DFT results

1. CsLiCoF4 (P4/mmm), at 4.5 GPa: r²SCAN lattice constant a 3.953 Å, lattice constant c 6.541 Å, density 4.463 g/cm³, mean distance to the nearest neighbour 2.115 Å, shortest distance from Cs to its first shell of neighbours 3.103 Å, longest distance from Cs to its first shell of neighbours 3.270 Å
2. CdMg4S4Te (R3m), -1% equibiaxial strain in (0001): GGA-PBE lattice constant a 4.115 Å, lattice constant c 51.45 Å, density 3.073 g/cm³, mean distance to the nearest neighbour 2.510 Å, shortest distance from Te to its first shell of neighbours 2.756 Å, longest distance from Te to its first shell of neighbours 2.811 Å
3. zinc selenide (ZnSe) (P4/nmm): PBE+D3(BJ) lattice constant a 4.072 Å, lattice constant c 5.193 Å, density 5.567 g/cm³, mean distance to the nearest neighbour 2.519 Å, shortest distance from Zn to its first shell of neighbours 2.519 Å, longest distance from Zn to its first shell of neighbours 2.519 Å [experiment: ZnSe (zincblende, F-43m): density 5.27 g/cm³]
4. Mo3CrN4 (P2/m): GGA-PBEsol (remark: doubtful) lattice constant a 4.844 Å, lattice constant b 2.804 Å, lattice constant c 5.513 Å, density 8.781 g/cm³, mean distance to the nearest neighbour 2.096 Å, β of the conventional cell 90.05 °
5. ordered Sn0.5Ge0.5 (I2_12_12_1), -2.4% equibiaxial strain in (001): GGA-PBEsol lattice constant a 5.959 Å, lattice constant b 5.963 Å, lattice constant c 12.48 Å, density 5.732 g/cm³, mean distance to the nearest neighbour 2.555 Å, shortest distance from Sn to its first shell of neighbours 2.611 Å
6. cubic barium zirconate, uniaxial strain ε = +1.6% along [111]: DFT-LDA lattice constant a 4.171 Å, density 6.330 g/cm³, mean distance to the nearest neighbour 2.254 Å, shortest distance from Zr to its first shell of neighbours 2.085 Å, longest distance from Zr to its first shell of neighbours 2.085 Å, mean transverse strain -0.444 % [experiment: unstrained BaZrO3 (cubic, Pm-3m): a = 4.191 Å, density 6.26 g/cm³ (theoretical density)]
7. ordered WS1.25Se0.75 (Pm), +2% equibiaxial strain in (001): r2SCAN+D3(BJ) lattice constant a 5.678 Å, lattice constant b 3.281 Å, lattice constant c 12.62 Å, density 8.001 g/cm³, mean distance to the nearest neighbour 2.447 Å, shortest distance from Se to its first shell of neighbours 2.534 Å
8. Eu5Mn2C6 (R-3m): PBE+U lattice constant a 5.787 Å, lattice constant c 26.37 Å
9. Ta2WN3 (P-6), uniaxial strain ε = -1.5% along [0001]: GGA-PBE lattice constant a 5.220 Å, lattice constant c 2.874 Å, density 14.39 g/cm³, mean distance to the nearest neighbour 2.082 Å, shortest distance from N to its first shell of neighbours 2.044 Å, longest distance from N to its first shell of neighbours 2.165 Å
10. gamma-silicon nitride (Fd-3m): GGA-PBEsol lattice constant a 7.745 Å, density 4.011 g/cm³, mean distance to the nearest neighbour 1.806 Å [experiment: a = 7.734 Å (γ (cubic spinel), synchrotron radiation), density 4.012 g/cm³ (γ (cubic spinel), polycrystal)]
11. Co4HfZrSi4 (Cmmm): GGA-PBEsol lattice constant a 5.228 Å, lattice constant b 9.552 Å, lattice constant c 5.228 Å, density 7.858 g/cm³, mean distance to the nearest neighbour 2.346 Å, shortest distance from Co to its first shell of neighbours 2.217 Å
12. ordered Al0.5Ga0.5P (P3m1): GGA-PBE lattice constant a 3.885 Å, lattice constant c 12.78 Å, density 3.156 g/cm³, mean distance to the nearest neighbour 2.382 Å
13. RuCoSn2 (P2_1), +0.5% equibiaxial strain in (010): GGA-PBE lattice constant a 5.146 Å, lattice constant b 5.123 Å, lattice constant c 5.170 Å, density 9.682 g/cm³, mean distance to the nearest neighbour 2.645 Å, shortest distance from Ru to its first shell of neighbours 2.657 Å
14. In4P2AsSb (R3m): GGA-PBE lattice constant a 4.369 Å, lattice constant c 42.98 Å, density 5.034 g/cm³, mean distance to the nearest neighbour 2.637 Å
15. orthorhombic palladium monogermanide, +2% equibiaxial strain in (010): GGA-PBEsol lattice constant a 5.823 Å, lattice constant b 3.455 Å, lattice constant c 6.323 Å, density 9.349 g/cm³, mean distance to the nearest neighbour 2.496 Å, shortest distance from Pd to its first shell of neighbours 2.496 Å [experiment: PdGe (Pnma): a = 5.8, b = 3.5 Å (powder, X-ray diffraction, on the paper's own axes)]
16. SiGe (P3m1): GGA-PBE lattice constant a 3.961 Å, lattice constant c 12.99 Å, density 3.790 g/cm³, mean distance to the nearest neighbour 2.407 Å, shortest distance from Ge to its first shell of neighbours 2.426 Å, longest distance from Ge to its first shell of neighbours 2.501 Å